First-principles data

* GeSiN2O [P21]: PBEsol (remark: doubtful) directionally averaged hole effective mass (harmonic mean) 7.779 m0
* Co3PdSi4 [R3], (10-10) biaxial strain, ε_∥ = +2%, ε_⊥ = 0: PBEsol average nearest-neighbor distance ⟨d_NN⟩ 2.346 Å, smallest first-neighbour distance of silicon 2.320 Å, first-shell Si bond distance (max.) 2.976 Å
* PbBrI, free-standing 2D crystal: MACE-MPA-0 (machine-learned potential) lowest ω_opt(Γ) (< 0 if imaginary) 43.83 1/cm
* Ir3NiSi4 [R3]: PBE V/N 13.1 A^3/atom
* scheelite-type YCrO4, -2% (001) biaxial strain: PET-OMat-S (machine-learned potential) V/N 11.8 A^3/atom [experiment: unstrained YCrO4 (I41/amd): volume 13.17 Å³/atom (diffraction)]
* ordered MoS0.25Se1.75 [Pm], uniaxial strain ε = -1.2% along [100]: PET-MAD-S 1.6+D3(BJ) (machine-learned potential) V/N 20.2 A^3/atom
* TiWTe8 [P422]: SCAN (remark: doubtful: it includes the strain energy of another functional's geometry) E_form -0.19 eV atom⁻¹
* NbWSi4 [Amm2], -1.2% biaxial strain in the (010) plane: PBEsol (remark: doubtful) strain energy E_s 4.183 meV/atom
* TaNbHfN3 [Amm2]: SCAN (remark: doubtful: it includes the strain energy of another functional's geometry) E_form -1.40 eV atom⁻¹
* TiWN [P3m1], uniaxial strain ε = +3% along [0001]: revPBE electronic density of states near the Fermi level (within about 0.2 eV) 0.479 states/eV per atom, Fermi-surface average of v_F 4.978 10⁵ m/s
* Hf2TiN2O [I4/mmm], at 8 GPa: PBEsol unit cell dimension a 3.107 Å, c lattice constant 13.04 Å, ρ_calc 11.84 g/cc, average nearest-neighbor distance ⟨d_NN⟩ 2.153 Å, smallest first-neighbour distance of nitrogen 2.140 Å, first-shell N bond distance (max.) 2.215 Å
* wurtzite CdSe [P63mc], +3% uniaxial strain along [11-20], other dimensions held: PBE lowest ω_opt(Γ) (< 0 if imaginary) 32.30 1/cm
* Rb2FBr [P4/mbm], P = 4 GPa: PET-OMAD-S (machine-learned potential) V/N 25.1 A^3/atom
* wurtzite ZnS, wurtzite-type initial configuration: TPSS (remark: doubtful: it includes the strain energy of another functional's geometry) E_form -0.78 eV atom⁻¹ [experiment: ZnS (zincblende, F-43m): formation enthalpy -206 kJ/mol (298.15 K)]
* Mn2NiZn [P4/mmm]: r2SCAN+rVV10 net magnetic moment μ 2.12 μ_B/atom
* HfSnSi2O8 [P2], (010) biaxial strain, ε_∥ = +2%, ε_⊥ = 0: PBE0@PBE theoretical VBM–CBM gap 5.48 eV
* MgZr2N3Cl [P4/mmm]: PBEsol (remark: without LO-TO splitting) highest optical phonon frequency at Γ 637 1/cm
* BaSrZr2O6 [Amm2], uniaxial strain ε = +1.2% along [001]: HSE06 theoretical VBM–CBM gap 4.80 eV
* BaCu3O4 [Cmmm]: LDA V/N 14.2 A^3/atom [experiment: volume 14.80 Å³/atom (diffraction)]
* AuCuSn2 [P-3m1]: PBEsol electronic density of states near the Fermi level (within about 0.4 eV) 0.326 states/eV per atom
* Ti2CO2 [I-4m2], P = 12 GPa: LDA theoretical VBM–CBM gap 0.47 eV
* TiAl [C2/m]: PBEsol electronic density of states near the Fermi level (within about 0.2 eV) 0.647 states/eV per atom
* PtSeS [P3m1], -1.5% (0001) biaxial strain: r2SCAN+D3(BJ) V/N 19.9 A^3/atom
* Ba2AlTaO6 [P4/mmm]: r2SCAN (remark: doubtful: it includes the strain energy of another functional's geometry) E_form -3.28 eV atom⁻¹